DFT results

Crystal; Space group; Case; expt.; Functional; Remark; Result
InGaAlP3; P3m1; +2% biaxial strain in the (10-10) plane, other dimensions held; -; GFN1-xTB (tight binding); -; "E(ε) − E(0) 9.181 meV per atom; average in-plane normal stress (+ tensile, − compressive) 3.054 GPa"
Pt2Al3; P-3m1; external pressure of 5 GPa; Pt2Al3 (P-3m1) at ambient pressure: melting point = 1800 K (thermal analysis); r2SCAN; -; "D(E) averaged from about 0.2 eV below to about 0.2 eV above E_F 0.160 states/eV per atom; melting temperature T_m 1879 K"
HgZn3Se2Te2; Pm; -; -; Stillinger-Weber (force field); -; bulk modulus K 65 GPa
CuCdO2; P3m1; fixed CuZnO2 cell; -; PBEsol; -; "D(E) averaged from about 0.2 eV below to about 0.2 eV above E_F 0.749 states/eV per atom; Fermi velocity averaged over the Fermi surface 1.774 10⁵ m/s"
TiB12C2; R-3m; -; -; PBE; -; theoretical band-gap energy 0.00 eV
β-tin-type indium monoantimonide; I-4m2; -; -; SCAN; doubtful: it includes the strain energy of another functional's geometry; relative energy vs. the sphalerite-type polymorph 131.0 meV per atom
RuNiAl2; P21; -; -; PBEsol; -; average volume per atom 13.0 Å³/atom
PtPdZn2; Pmmm; -; -; PET-OMAD-S (machine-learned potential); -; enthalpy of formation -0.59 eV per atom
InGa3Al2As6; P3m1; +1% biaxial strain in the (11-20) plane; -; r²SCAN+rVV10; -; theoretical band-gap energy 0.60 eV
CoCu; P-6m2; +0.8% uniaxial strain along [11-20]; -; PBE; -; "D(E) averaged from about 0.2 eV below to about 0.2 eV above E_F 0.984 states/eV per atom; Fermi velocity averaged over the Fermi surface 3.184 10⁵ m/s; spin polarisation in the vicinity of the Fermi level -65.07 %; highest spin moment of any atom 1.609 μ_B"
B2NP; Cmm2; -; -; PBE+D3(BJ); -; "a-axis lattice constant 2.824 Å; unit-cell parameter b 7.080 Å; unit-cell parameter c 5.030 Å; density 2.199 g/cm^3; ⟨d_NN⟩ 1.559 Å; minimum first-shell coordination distance d_min of P 1.775 Å"
CdSn3S4; R-3m; -1.5% axial strain in the [0001] direction; -; PBE; -; average transverse strain 0.492 %
InAlN2; P-6m2; -; -; PET-OMAD-S (machine-learned potential); -; enthalpy of formation -0.41 eV per atom
CaMnO3; Pnma; spins alternating (001) planes; -; mBJ; -; magnetic moment 0.00 Bohr magnetons per atom
RuPdZnPb; P4mm; biaxially strained by +0.8% in the (001) plane; -; PBE; -; "D(E) averaged from about 0.2 eV below to about 0.2 eV above E_F 0.431 states/eV per atom; Fermi velocity averaged over the Fermi surface 4.781 10⁵ m/s; E(ε) − E(0) 1.176 meV per atom; average in-plane normal stress (+ tensile, − compressive) 1.325 GPa"
LaNi2Ge2; I4/mmm; +1% uniaxial strain along [001]; -; r2SCAN; -; average volume per atom 17.4 Å³/atom